{"formula": "Cl5 Er1 Rb2", "sg": "#62", "xc": "r2SCAN+rVV10", "remark": "4f moments left out", "magnetic moment per atom [μB per atom]": 0.00}
{"formula": "La3 O10 Re1 Ta1", "sg": "#8", "xc": "r2SCAN", "magnetic moment per atom [μB per atom]": 0.00}
{"formula": "Ag2 Cd1 Ge1 Se4", "sg": "#7", "xc": "r2SCAN+rVV10", "magnetic moment per atom [μB per atom]": 0.00}
{"formula": "O8 W2 Zr1", "sg": "#164", "xc": "optB86b-vdW", "magnetic moment per atom [μB per atom]": 0.00}
{"formula": "Li1 O2 Sb1", "sg": "#15", "xc": "r2SCAN+D4", "magnetic moment per atom [μB per atom]": 0.00}
{"formula": "Cl1 S1 V1", "sg": "#59", "xc": "r2SCAN+D4", "remark": "the magnetic order is undecided", "magnetic moment per atom [μB per atom]": 0.00}
{"formula": "Hf3 Ir2 Y1", "sg": "#227", "xc": "r2SCAN", "magnetic moment per atom [μB per atom]": 0.00}
{"formula": "Ag2 Cr1 F8", "sg": "#14", "xc": "r2SCAN", "magnetic moment per atom [μB per atom]": 0.00}
{"formula": "Al2 Bi1 P1", "sg": "#122", "xc": "r2SCAN+rVV10", "magnetic moment per atom [μB per atom]": 0.00}
{"formula": "Nb1 O4 Si1", "sg": "#62", "xc": "r2SCAN", "magnetic moment per atom [μB per atom]": 0.00}
{"formula": "Hf1 O16 Sn7", "sg": "#71", "xc": "r2SCANh", "magnetic moment per atom [μB per atom]": 0.00}
{"formula": "N6 W1 Zr3", "sg": "#206", "xc": "r2SCAN+rVV10", "magnetic moment per atom [μB per atom]": 0.00}
{"formula": "Cd1 Mn1 O4 Sn1", "sg": "#74", "xc": "HSE06", "magnetic moment per atom [μB per atom]": 0.00}
{"formula": "Ag1 Pb1 Tm1", "sg": "#189", "xc": "r2SCAN", "remark": "4f moments left out", "magnetic moment per atom [μB per atom]": 0.00}
{"formula": "B1 Ce1 Pt2", "sg": "#180", "xc": "r2SCAN", "remark": "the magnetic order is undecided", "magnetic moment per atom [μB per atom]": 0.25}
{"formula": "Fe1 Mn2 O6 Ta1", "sg": "#146", "xc": "r2SCAN+U", "magnetic moment per atom [μB per atom]": 0.50}
{"formula": "Ba7 Cd1 O32 Sn12", "sg": "#8", "xc": "r2SCANh", "magnetic moment per atom [μB per atom]": 0.00}
{"formula": "Cu8 Mo1 S8 Se4 Sn3", "sg": "#8", "xc": "r2SCANh", "magnetic moment per atom [μB per atom]": 0.00}
{"formula": "C4 Nb1 Ti5", "sg": "#12", "xc": "r2SCAN", "remark": "the magnetic order is undecided", "magnetic moment per atom [μB per atom]": 0.06}
{"formula": "Cu2 Ge1 S3 Te1 Zn1", "sg": "#1", "xc": "r2SCAN", "magnetic moment per atom [μB per atom]": 0.00}
{"formula": "Hf3TaAl2C2", "sg": "P3m1", "xc": "r2SCAN+rVV10", "magnetic moment per atom [μB per atom]": 0.00}
{"formula": "AlWO4", "sg": "C2/m", "xc": "r2SCAN+U", "magnetic moment per atom [μB per atom]": 0.00}
{"formula": "CsNaSi2O5", "sg": "Pna21", "xc": "r2SCAN", "magnetic moment per atom [μB per atom]": 0.00}
{"formula": "Cu1 Pr1 Sb2", "sg": "#129", "xc": "r2SCAN+rVV10", "remark": "4f moments left out", "magnetic moment per atom [μB per atom]": 0.00, "experiment": "saturation moment per atom 0.35 μB (layered tetragonal, single crystal, in a saturating field, along c, 3 K, SQUID magnetisation)"}